DFT results

Formula & Symmetry & Functional & Result & experiment \\
\hline
GaAl3S6 & Cm & SevenNet-0 (machine-learned potential) & volume 19.2 Å³/atom & - \\
Fe3Sn & Fm-3m & LDA & density of states within about 0.2 eV of the Fermi level 0.902 states/eV per atom; mean Fermi velocity 3.259 10⁵ m/s; spin polarisation near the Fermi level -42.02 %; largest spin moment on one atom 2.621 μB & Fe3Sn (P63/mmc): ordered moment 2.27 μB (single crystal, for Fe, 2 K, SQUID saturation magnetisation per Fe) \\
wurtzite GaN & - & LDA & elastic Debye temperature 631.4 K & Debye temperature 600 K (wurtzite) \\
ordered Sn0.5Ge2Si0.5N4 & No. 12 & rev-vdW-DF2 & formation energy -0.12 eV/atom & - \\